First-principles data

Formula  Symmetry  Case  Method  Remark  Result  experiment
In4C2Ge  R3m  at 4 GPa  r2SCAN+rVV10  -  average DOS within approximately ±0.2 eV of the Fermi level 0.283 states/eV per atom  -
ordered Nb$_{0.5}$Ta$_{0.5}$N  P$\bar{3}$m1  -  r²SCAN  -  average DOS within approximately ±0.2 eV of the Fermi level 0.249 states/eV per atom; ⟨v$_{F}$⟩ 4.602 10⁵ m/s  -
IrNiCu4Ga4  P4mm  -1.5% uniaxial strain along [001]  PBEsol  -  average DOS within approximately ±0.2 eV of the Fermi level 0.446 states/eV per atom; strain energy E$_{s}$ 0.375 meV atom⁻¹; uniaxial stress σ (positive in tension) -0.651 GPa  -
CuSbSe$_{2}$  R3m  -  RPBE  -  average DOS within approximately ±0.2 eV of the Fermi level 0.382 states/eV per atom; ⟨v$_{F}$⟩ 3.266 10⁵ m/s  -
TaNbRu2  P4/mmm  +1.6% biaxial strain in the (001) plane  PBEsol  -  average DOS within approximately ±0.2 eV of the Fermi level 0.928 states/eV per atom; ⟨v$_{F}$⟩ 3.576 10⁵ m/s; ⟨σ$_{∥}$⟩ (tension positive) 5.257 GPa  -
RhZr  Pm$\bar{3}$m  -  optB88-vdW  -  average DOS within approximately ±0.2 eV of the Fermi level 0.961 states/eV per atom; ⟨v$_{F}$⟩ 5.449 10⁵ m/s  -
CNNi$_{8}$  Fm$\bar{3}$m  -  LDA  -  average DOS within approximately ±0.2 eV of the Fermi level 1.636 states/eV per atom; spin polarization near the Fermi level -37.17 %; largest on-site spin moment 0.621 μB  -
CoMn  R-3m  on the lattice of CoAl  PBE  -  average DOS within approximately ±0.2 eV of the Fermi level 1.303 states/eV per atom; ⟨v$_{F}$⟩ 2.931 10⁵ m/s; spin polarization near the Fermi level 36.79 %; largest on-site spin moment 2.401 μB  -
ordered Mg$_{0.5}$Zn$_{0.5}$S  P4/mmm  -  LDA  -  average DOS within approximately ±0.2 eV of the Fermi level 0.173 states/eV per atom; ⟨v$_{F}$⟩ 2.576 10⁵ m/s  -
ordered PtGe$_{0.5}$Si$_{0.5}$  P2$_{1}$/m  -  PBEsol  -  average DOS within approximately ±0.2 eV of the Fermi level 0.240 states/eV per atom  -
O'3-NaNiO$_{2}$  -  -3.6% biaxial strain in the (001) plane, other dimensions held  LDA  -  average DOS within approximately ±0.2 eV of the Fermi level 0.306 states/eV per atom; ⟨v$_{F}$⟩ 1.424 10⁵ m/s; spin polarization near the Fermi level 79.89 %; largest on-site spin moment 0.691 μB  unstrained NaNiO2 (monoclinic Jahn-Teller distorted layered structure, C2/m): ordered moment 1 μB (powder, for Ni, neutron diffraction)
AlCu$_{6}$Ge  Pmm2  +2% biaxial strain in the (100) plane, other dimensions held  PBE+D3  -  average DOS within approximately ±0.2 eV of the Fermi level 0.277 states/eV per atom  -
Ag$_{2}$H$_{4}$Pd  I4/mmm  -  PBEsol  -  average DOS within approximately ±0.2 eV of the Fermi level 0.059 states/eV per atom  -
N$_{3}$TiW$_{2}$  I4/mmm  -  r²SCAN  -  average DOS within approximately ±0.2 eV of the Fermi level 0.438 states/eV per atom  -
CSiW$_{2}$  P4/mmm  on the lattice of Ta2SiC  PBE  -  average DOS within approximately ±0.2 eV of the Fermi level 0.662 states/eV per atom; ⟨v$_{F}$⟩ 4.759 10⁵ m/s; Voigt–Reuss–Hill shear modulus 59.82 GPa; VRH-averaged elastic modulus E 161.6 GPa; elastic modulus C$_{11}$ 245.5 GPa; elastic modulus C$_{12}$ 193.1 GPa  -
RuNi6Al  P4/mmm  -  PBE  -  average DOS within approximately ±0.2 eV of the Fermi level 1.081 states/eV per atom; spin polarization near the Fermi level -19.63 %; largest on-site spin moment 1.300 μB  -
BaZrPt4  F-43m  -  PBEsol  doubtful  average DOS within approximately ±0.2 eV of the Fermi level 0.422 states/eV per atom  -
NiPtSi$_{2}$  Pmc2$_{1}$  -  optB86b-vdW  -  average DOS within approximately ±0.2 eV of the Fermi level 0.242 states/eV per atom  -
HfNi2Si2  I4/mmm  -  r²SCAN  -  average DOS within approximately ±0.2 eV of the Fermi level 0.492 states/eV per atom  -
CsCl-type RhTi  -  -  r²SCAN  -  average DOS within approximately ±0.2 eV of the Fermi level 1.365 states/eV per atom; ⟨v$_{F}$⟩ 3.600 10⁵ m/s  -
ordered Hf$_{0.5}$Ti$_{0.5}$Si  P2$_{1}$/m  +2% biaxial strain in the (100) plane  PBE  -  average DOS within approximately ±0.2 eV of the Fermi level 0.290 states/eV per atom; strain energy E$_{s}$ 11.27 meV atom⁻¹; ⟨σ$_{∥}$⟩ (tension positive) 5.647 GPa  -
Al$_{2}$B$_{2}$N$_{3}$Sb  Amm2  at 16 GPa  PBE  -  average DOS within approximately ±0.2 eV of the Fermi level 0.166 states/eV per atom  -
SnSi4C3Ge2  P3m1  at 5 GPa  r²SCAN  -  average DOS within approximately ±0.2 eV of the Fermi level 0.132 states/eV per atom  -
AgZn  R$\bar{3}$m  -  PBE  -  average DOS within approximately ±0.2 eV of the Fermi level 0.273 states/eV per atom  -
NiSiV  F$\bar{4}$3m  -  PBE  -  average DOS within approximately ±0.2 eV of the Fermi level 1.325 states/eV per atom; ⟨v$_{F}$⟩ 1.333 10⁵ m/s; spin polarization near the Fermi level 84.24 %; largest on-site spin moment 0.791 μB  -
BaFe2PAs  I4mm  +3.6% uniaxial strain along [110], other dimensions held  r²SCAN  -  average DOS within approximately ±0.2 eV of the Fermi level 0.561 states/eV per atom; strain energy E$_{s}$ 13.75 meV atom⁻¹; uniaxial stress σ (positive in tension) 6.456 GPa  -
CHfNTa  Pmm2  -  r²SCAN  -  average DOS within approximately ±0.2 eV of the Fermi level 0.583 states/eV per atom  -
CuO  -  freestanding sheet  WC  -  average DOS within approximately ±0.2 eV of the Fermi level 0.428 states/eV per atom  -
TiCu  P-6m2  at 1.5 GPa  WC  -  average DOS within approximately ±0.2 eV of the Fermi level 1.142 states/eV per atom; ⟨v$_{F}$⟩ 2.778 10⁵ m/s  -
CrHfN$_{2}$  P$\bar{3}$m1  on the lattice of HfMoN2  PBE  -  average DOS within approximately ±0.2 eV of the Fermi level 0.411 states/eV per atom; ⟨v$_{F}$⟩ 3.230 10⁵ m/s; largest on-site spin moment 2.215 μB  -
CuO$_{3}$Sn  R$\bar{3}$  -  PBEsol  not the ground state  average DOS within approximately ±0.2 eV of the Fermi level 0.867 states/eV per atom; largest on-site spin moment 0.557 μB  -
CoFeO$_{6}$Pb$_{2}$  Fm$\bar{3}$m  -  PBEsol  -  average DOS within approximately ±0.2 eV of the Fermi level 0.584 states/eV per atom; spin polarization near the Fermi level -14.49 %; largest on-site spin moment 2.657 μB  -